With PET-MAD-S 1.6 (machine-learned potential), we obtain for ordered Mg0.5Cd0.25Zn0.25O [P3m1, trigonal] (at p = 6 GPa) an average volume per atom of 12.3 Å³ per atom.
Calculations on Pd2GeSi [P21] with DFT (PBEsol) yield an average volume per atom of 14.9 Å³ per atom.
Calculations on Fe3Cu9Nd2P7 [P-6, hexagonal] with DFT (PBE) yield an average volume per atom of 14.2 Å³ per atom.
With DFT (PBEsol), we obtain for MnP-type iron(III) phosphide an average volume per atom of 11.0 Å³ per atom. As measured, it has a volume of 11.80 Å³/atom (diffraction).
With DFT (PBE), we obtain for Cu2CdZnO4 [Pm] an average volume per atom of 13.1 Å³ per atom.
With GFN1-xTB (tight binding), we obtain for TiSi7C8 [P3m1] (-3% biaxial strain in the (0001) plane) an average volume per atom of 10.8 Å³ per atom.
With MACE-MPA-0 (machine-learned potential), we obtain for MgHgTe10 [C2/m] an average volume per atom of 34.1 Å³ per atom.
With r2SCAN meta-GGA, we obtain for Ti2TaVSi4 [Pmmm] (-1.5% uniaxial strain along [010]) an average volume per atom of 14.3 Å³ per atom.
Calculations on In2Ag [I4/mmm, tetragonal] (at p = 2 GPa) with AM05 yield an average volume per atom of 21.1 Å³ per atom. Experiment gives In2Ag (I4/mcm) at ambient pressure a volume of 22.17 Å³/atom (diffraction).
With DFT (PBEsol), we obtain for Sc2GeSi [Amm2] an average volume per atom of 18.1 Å³ per atom.
Calculations on FeNi [C2/m, monoclinic] (+0.75% equibiaxial strain in (001)) with DFT (PBEsol) yield an average volume per atom of 10.9 Å³ per atom. In experiments on unstrained FeNi (P4/mmm), the volume is 11.49 Å³/atom (diffraction).
Calculations on TaZrSiGe [Pmmm, orthorhombic] (at p = 12 GPa) with DFT (PBE) yield an average volume per atom of 16.3 Å³ per atom.
With DFT (PBEsol), we obtain for Cs2PbCdCl6 [P4/mmm] (-0.5% biaxial strain in the (001) plane) an average volume per atom of 31.8 Å³ per atom.
With optB88-vdW, we obtain for elemental chlorine [Cmce, orthorhombic] (remark: doubtful: it relaxed to a cell whose proportions differ from the given one's by over 8%) an average volume per atom of 26.4 Å³ per atom. Experimentally, Cl (Cmce) has a volume of 28.86 Å³/atom (113 K, diffraction).
Calculations on Pt2FeCuF12 [P-1, triclinic] with DFT (PBE) yield an average volume per atom of 13.8 Å³ per atom.
Calculations on ScLiS2 [R-3m, rhombohedral] with PET-OMat-S (machine-learned potential) yield an average volume per atom of 18.0 Å³ per atom.